Benchmark for Hf4Al3 (P6/mmm)

Lattice constant a
- lab: 5.334 Å (powder)
- calculated, DFT-PBEsol: 5.31 Å
- calculated, DFT (r2SCAN): 5.325 Å

Density
- lab: 9.844 g/cm³ (X-ray)
- calculated, DFT-PBE: 9.77 g/cm³
- calculated, DFT-PBEsol: 10.1 g/cm³
- calculated, r2SCAN+rVV10: 9.97 g/cm³
- calculated, DFT (r2SCAN): 9.9 g/cm³

Lattice constant c
- lab: 5.429 Å (powder)
- calculated, DFT-PBEsol: 5.352 Å
- calculated, DFT (r2SCAN): 5.404 Å